crystal  space group  theory  atomic volume [Å³ per atom]  measured
Li12(PO2S2)(PO4)3  Cm  r²SCAN+rVV10  11  -
K2Pd3O4  R-3m  GGA-PBEsol  18  -
Cs2LiScCl6  P-3m1  r²SCAN+rVV10  27  Cs2LiScCl6 (R-3m): volume = 27.66 Å³/atom (diffraction)
Mg3Ti5C2O4  P3m1  r²SCAN  11  -
AuCl  I41/amd  r²SCAN+D4  25  -
ZnGeP2  Pna21  r²SCAN  20  ZnGeP2 (I-42d): volume = 20.05 Å³/atom (diffraction)
ThSnAs  P4/nmm  r²SCAN  26  -
Pb3LaTe4  Pm-3m  r²SCAN+rVV10  35  -
LaAu4  I4/mmm  r²SCAN  22  -
K2HBr5  P2/m  r²SCAN+rVV10  33  -
Mg3N  P63/mmc  GGA-PBE  17  -
Na4H2Cl  R-3m  r²SCAN+rVV10  20  -
NbCu4Cd  F-43m  r²SCAN  14  -
CaThBe2Si2  P-3m1  r²SCAN  19  -
Sc2CBr2  P-3m1  HSE06+D3  19  -
orthorhombic Sr2Si  -  r²SCAN+rVV10  33  volume = 33.35 Å³/atom (diffraction)
α-TeI  -  r²SCAN+rVV10  39  volume = 38.41 Å³/atom (diffraction)
PbMgS2  R-3m  r²SCAN  22  -
Mg2Pt2Sn  P-3m1  r²SCAN  19  -
InNbO3  Fd-3m  r²SCAN  15  -
TiVSi4  F222  GGA-PBEsol  13  -
KAcNb2O6  P4/mmm  r²SCAN  13  -
CaLuNi  Pmmn  r²SCAN  26  -
NaSnAs  P63mc  r²SCAN+rVV10  28  -